DFT-r2SCAN run on Lu3In5 (Cmmm) finished: cell volume per atom = 24.2 Å³ per atom
PET-MAD-S 1.6+D3(BJ) (machine-learned potential) run on FrKCl2 (R-3m) finished: cell volume per atom = 37.3 Å³ per atom
DFT-PBEsol run on V6Pd3NiAg2 (C2/m) finished: cell volume per atom = 13.6 Å³ per atom
PET-MAD-S 1.6 (machine-learned potential) run on ordered Mg0.5Hg0.5F (R-3m) finished: cell volume per atom = 17.5 Å³ per atom
MACE-MPA-0 (machine-learned potential) run on CoNi4Cu5 (C2/m) finished: cell volume per atom = 11.4 Å³ per atom
PET-OMAD-S (machine-learned potential) run on TaNbVGe2 (Pmc2_1) finished: cell volume per atom = 15.5 Å³ per atom
DFT-HSE06 run on rocksalt gallium arsenide (Fm-3m) finished: cell volume per atom = 18.9 Å³ per atom [experiment: GaAs (F-43m): volume = 22.59 Å³/atom (diffraction)]
PET-MAD-S 1.6 (machine-learned potential) run on AlB2-type YB2 (P6/mmm) finished: cell volume per atom = 12.2 Å³ per atom [experiment: volume = 11.98 Å³/atom (diffraction)]
DFT-PBEsol run on ordered In0.2Ga0.8P (I-4m2) finished: cell volume per atom = 21.1 Å³ per atom
PET-MAD-S 1.6 (machine-learned potential) run on Nb5Ir4Rh (P4/mmm) finished: cell volume per atom = 15.9 Å³ per atom
DFT-r2SCAN run on FeCo4Ni8 (C2/m) finished: cell volume per atom = 10.7 Å³ per atom
DFT-r2SCAN run on TiV2SnO (Cmcm) finished: cell volume per atom = 14.2 Å³ per atom
DFT-PBEsol run on Sr8ZnAg (Cmmm) finished: cell volume per atom = 41.8 Å³ per atom
HSE06+D3 run on Sc2AsPS8 (P1) finished: cell volume per atom = 23.0 Å³ per atom
SevenNet-l3i5 (machine-learned potential) run on ReB2-type ruthenium diboride finished: cell volume per atom = 9.0 Å³ per atom [experiment: RuB2 (Pmmn): volume = 8.97 Å³/atom (diffraction)]
DFT-PBEsol run on BiInO3 (bismuth indate) (Pnma) finished: cell volume per atom = 13.7 Å³ per atom [experiment: volume = 13.99 Å³/atom (diffraction)]
DFT-r2SCAN run on CaAl2Po4 (I422) finished: cell volume per atom = 34.7 Å³ per atom
SevenNet-l3i5 (machine-learned potential) run on ZrTi2Co3Cu6 (Fmmm) finished: cell volume per atom = 12.9 Å³ per atom
DFT-r2SCAN run on Ta3WB4 (Cm) finished: cell volume per atom = 11.0 Å³ per atom
DFT-PBEsol run on Hf3PdCu2Zn3 (P-62m) finished: cell volume per atom = 15.7 Å³ per atom
DFT (LDA) run on Mg4HgPbSe4Te2 (Cm) finished: cell volume per atom = 30.0 Å³ per atom
DFT-PBEsol run on Pu3Ga (Pm-3m) (remark: not the ground state) finished: cell volume per atom = 21.9 Å³ per atom
MACE-MPA-0 (machine-learned potential) run on Co3Ni2 (R-3m) finished: cell volume per atom = 10.9 Å³ per atom
MEAM (force field) run on MgY2 (P4/mmm) finished: cell volume per atom = 28.8 Å³ per atom
DFT-PBEsol run on beta-Co2As2O7 (C2/m) (remark: doubtful: it relaxed to a cell whose proportions differ from the given one's by over 8%) finished: cell volume per atom = 11.6 Å³ per atom [experiment: Co2As2O7 (P-1): volume = 11.81 Å³/atom (295 K, diffraction)]
DFT-HSE06 run on SrCdH4F8 (F222) finished: cell volume per atom = 11.6 Å³ per atom
DFT-r2SCAN run on Al6AsP5 (R3) finished: cell volume per atom = 20.9 Å³ per atom
PET-OMAD-S (machine-learned potential) run on Au8Sn (I4/mmm) finished: cell volume per atom = 17.6 Å³ per atom
DFT-r2SCAN run on lapieite (CuNiSbS3) finished: cell volume per atom = 18.7 Å³ per atom
DFT-r2SCAN run on Ta8PdPt (P-1) finished: cell volume per atom = 17.4 Å³ per atom
PET-MAD-S 1.6 (machine-learned potential) run on zinc-blende GaBi (F-43m) finished: cell volume per atom = 32.1 Å³ per atom
MACE-MPA-0 (machine-learned potential) run on NaGaTe2 (I-42d) finished: cell volume per atom = 34.5 Å³ per atom